Q: What does DFT-LDA give for K5Sr2Sb3 (space group I4/mmm) (remark: doubtful: it includes the strain energy of another functional's geometry)?
A: The formation energy is -0.6 eV per atom.

Q: What does SevenNet-0+D3(BJ) (machine-learned potential) give for a neutral vacant N site (Va_N) in cubic Hf3N4 (space group I-43d) (28-site supercell, μ_N at the N-rich limit)?
A: The formation energy is 2.7 eV.

Task: estimate the HSEsol result for a nanosheet of 1T-SnSSe (number of layers: 1).
Answer: calculated smallest direct gap 2.100 eV

Task: estimate the DFT (PBEsol) result for the (0 0 1) surface plane of monoclinic LiSbS2 (space group C2/c) (8.2 Å thick layer).
Answer: mean distance to the nearest neighbour 2.523 Å, distance between the film's outermost nuclei 5.303 Å and shortest distance between two atoms 2.393 Å

Task: estimate the DFT (PBE) result for the (110) surface of zinc-blende SiGe (space group F-43m) (7.9 Å film, hydrogen-capped).
Answer: surface energy relative to the bulk and H2 molecules 0.228 J/m²

Task: estimate the DFT (PBE) result for the (11-20) surface plane of trigonal NbGeCSi (space group P3m1) (7.3 Å thick layer) (remark: doubtful).
Answer: density of states within about 0.2 eV of the Fermi level 0.358 states/eV per atom

Task: estimate the DFT-LDA result for a N dopant on an O site (N_O) in a sheet of SnO (1 out of 18).
Answer: calculated widest gap near the Fermi level 2.424 eV and calculated gap between filled and empty levels 0.000 eV

Task: estimate the revPBE result for the (0 0 1) surface plane of B20 RuGe (4.8 Å thick layer).
Answer: calculated band gap 0.0 eV
Experiment gives bulk RuGe (B20 cubic, P213) a band gap of 0.15 eV (ceramic, electrical resistivity).

Q: What does r2SCAN+D4 give for an I dopant on a S site (I_S) (site 3 of 5) in trigonal ordered CdS0.625Se0.375 (space group P3m1) (1 out of 15) (remark: doubtful: it includes the strain energy of another functional's geometry)?
A: The substitution energy is 1.3 eV.

Task: estimate the rev-vdW-DF2 result for zinc-blende GaAs (space group F-43m) (remark: doubtful: it includes the strain energy of another functional's geometry).
Answer: formation energy -0.3 eV per atom
As measured, GaAs (F-43m) has a formation enthalpy of -71 kJ/mol (298 K).

Task: estimate the DFT (r2SCAN) result for the (1 1 0) surface plane of tetragonal RuRhAl2 (space group P4/mmm) (4.2 Å thick layer).
Answer: work function 4.8 eV

Task: estimate the WC result for the (0 1 0) surface plane of monoclinic Ni3Te2 (space group P2_1/m) (11.5 Å thick layer) (remark: doubtful: it includes the strain energy of another functional's geometry).
Answer: surface energy 1.0 J/m²

Task: estimate the HSE03 result for the (1 0 0) surface plane of monoclinic Sc5InN6 (space group C2/m) (14.3 Å thick layer).
Answer: calculated smallest direct gap 0.988 eV

Task: estimate the PBE+D3(BJ) result for a Sb dopant on a Se site (Sb_Se) (site 1 of 2) in orthorhombic Al2Se2ClBr (space group Pmm2) (25% Sb-doped, at a (001) biaxial strain of -1.2% (ordered structure's axes)).
Answer: lattice constant a 3.487 Å, lattice constant b 5.110 Å, lattice constant c 7.721 Å, mean distance from the doped site to its 4 nearest neighbours 2.679 Å and change in volume per atom 3.137 %

Task: estimate the RPBE result for hexagonal Ir2RhCo9 (space group P-62m) (remark: doubtful: it includes the strain energy of another functional's geometry).
Answer: energy of mixing from IrCo3 and RhCo3 in the P-6m2 structure -0.319 meV/atom

Q: What does GLLB-SC give for monoclinic ordered Sb2Se1.5Te1.5 (space group Pm)?
A: The mean electron effective mass is 0.14 electron masses.

Q: What does WC give for orthorhombic TaWO4 (space group Cmmm)?
A: The density of states within about 0.4 eV of the Fermi level is 0.433 states/eV per atom.

Q: What does PW91 give for neutral interstitial H (H_i) in rhombohedral TaSiC2 (space group R3m) (28-atom supercell, referenced to the pure elements) (remark: doubtful: it includes the strain energy of another functional's geometry)?
A: The formation energy is 0.3 eV.

Task: estimate the DFT (r2SCAN) result for the (11-20) surface of MgSnSTe (space group R3m) (10.1 Å film).
Answer: electron affinity 3.7 eV

Q: What does DFT (PBEsol) give for the (1 1 0) surface plane of zinc blende HgSe (space group F-43m) (8.8 Å thick layer)?
A: The ionization potential is 5.3 eV.
When HgSe (F-43m) is measured, the ionisation energy is 5.8 eV (photoelectric threshold).

Q: What does revPBE+D3(BJ) give for P substituting for C in Pb2CSe2 (space group I-4m2) (1 in 5) (remark: doubtful: it includes the strain energy of another functional's geometry)?
A: The substitution energy is -2.2 eV.

Q: What does PET-OMat-S (machine-learned potential) give for orthorhombic ordered ZnSe0.2Te0.8 (space group Imm2)?
A: The shear modulus (Hill average) is 21.55 GPa, the Young's modulus (Hill average) is 55.59 GPa, the Poisson's ratio (Hill average) is 0.290, the longitudinal speed of sound in a polycrystal is 3.681 km/s, the transverse speed of sound in a polycrystal is 2.003 km/s and the elastic Debye temperature is 218.2 K.

Q: What does DFT (PBEsol) give for the (1 1 0) surface plane of cubic TiNbRu2 (space group Fm-3m) (4.4 Å thick layer)?
A: The work function is 4.4 eV.

Task: estimate the SevenNet-l3i5+D3(BJ) (machine-learned potential) result for monoclinic Hf2PS2Cl (space group Pm).
Answer: bulk modulus 37 GPa

Task: estimate the revTPSS result for monoclinic AlIn3P2AsSb (space group Pm).
Answer: energy of mixing from In4P2AsSb and Al4P2AsSb in the Pm structure 17.68 meV/atom

Q: What does DFT (PBEsol) give for the (1 0 1) surface plane of CuAl2-type FeGe2 (3.7 Å thick layer) (remark: not the ground state)?
A: The mean distance to the nearest neighbour is 2.391 Å, the distance between the film's outermost nuclei is 2.062 Å and the shortest distance between two atoms is 2.391 Å.

Task: estimate the DFT (PBEsol) result for a neutral vacant I site (Va_I) in trigonal Mg2AsI (space group P3m1) (36-atom supercell, referenced to the pure elements).
Answer: formation energy 3.3 eV

Q: What does PBE+D3(BJ) give for the (1 1 0) surface plane of zinc blende SnC (slab thickness 5.3 Å, H-passivated)?
A: The electron affinity is 2.3 eV.

Q: What does DFT (PBE) give for a thin (110)-oriented layer of VFe (≈10 Å thick, V → Al substitution at the outermost V sites)?
A: The work function is 4.7 eV.

Q: What does DFT (PBE) give for a neutral vacant C site (Va_C) in orthorhombic SiC (space group Imm2) (+2.25% biaxial strain in the (110) plane, 32-atom supercell)?
A: The mean outward shift of the defect site's first shell of neighbours is -0.035 Å and the largest shift of a host atom is 0.235 Å.

Q: What does DFT (PBEsol) give for a neutral Ni vacancy in L12 NiPt3 (space group Pm-3m) (32-atom cell)?
A: The mean outward shift of the defect site's first shell of neighbours is -0.024 Å and the largest shift of a host atom is 0.024 Å.

Task: estimate the PET-OMAD-S (machine-learned potential) result for tetragonal Tl4In3GaSe8 (space group P-42m).
Answer: formation energy -0.5 eV per atom